{"compound": "RhAl3", "space_group": "Pm-3m", "method": "MACE-MPA-0 (machine-learned potential)", "formation energy from the elements [eV atom⁻¹]": -0.51}
{"compound": "AlP", "space_group": "F-43m", "system": "on the lattice of AlAs", "experiment": "unstrained AlP (zincblende, F-43m): band gap 2.45 eV (298 K, indirect)", "method": "HSE06@PBE", "theoretical bandgap energy [eV]": 2.52}
{"compound": "rutile MoO2", "method": "DFT-PBEsol", "D(E) averaged from about 0.2 eV below to about 0.2 eV above E_F [states/eV per atom]": 0.526, "electron spin polarization in an energy window around E_F [%]": 31.42, "maximum spin magnetic moment on a single atom [μB]": 1.658}
{"compound": "GeSiO4", "space_group": "F-43m", "method": "mBJ", "theoretical bandgap energy [eV]": 6.69}
{"compound": "GaP", "experiment": "volume 20.24 Å³/atom (diffraction)", "method": "RPBE", "volume [Å^3/atom]": 21.4}
{"compound": "Cu2Cd5", "space_group": "P63/mmc", "system": "-0.75% uniaxial strain along [0001]", "method": "PBE+D3(BJ)", "D(E) averaged from about 0.4 eV below to about 0.4 eV above E_F [states/eV per atom]": 0.233}
{"compound": "Ga3AlN4", "space_group": "Pm", "system": "+3% shear strain between [010] and [001]", "experiment": "Al0.25Ga0.75N (alloy, amorphous): optical gap 4.1 eV (film, from transmission cutoff near 300 nm, UV-visible transmission)", "method": "HSE06@PBE", "theoretical bandgap energy [eV]": 3.66}
{"compound": "ordered Ba0.5Sr0.5WO4", "space_group": "I-4", "method": "HSE06@PBE", "theoretical minimum vertical band gap [eV]": 6.291}
{"compound": "AlTaSe4", "space_group": "P-6m2", "method": "r2SCAN+D3(BJ)", "formation energy from the elements [eV atom⁻¹]": -0.66}
{"compound": "cuprite Cu2O", "system": "-1.2% biaxial strain in the (001) plane", "experiment": "unstrained Cu2O (Pn-3m): volume 12.97 Å³/atom (diffraction)", "method": "PET-OMAD-S (machine-learned potential)", "volume [Å^3/atom]": 12.6}
{"compound": "ordered Mg0.25Cd0.5Zn0.25S", "space_group": "Pmmm", "method": "DFT-r2SCAN", "formation energy from the elements [eV atom⁻¹]": -0.92}
{"compound": "ordered Zr0.5Ti0.5N", "space_group": "P4/mmm", "system": "+1.5% uniaxial strain along [001]", "method": "DFT-r2SCAN", "volume [Å^3/atom]": 11.1}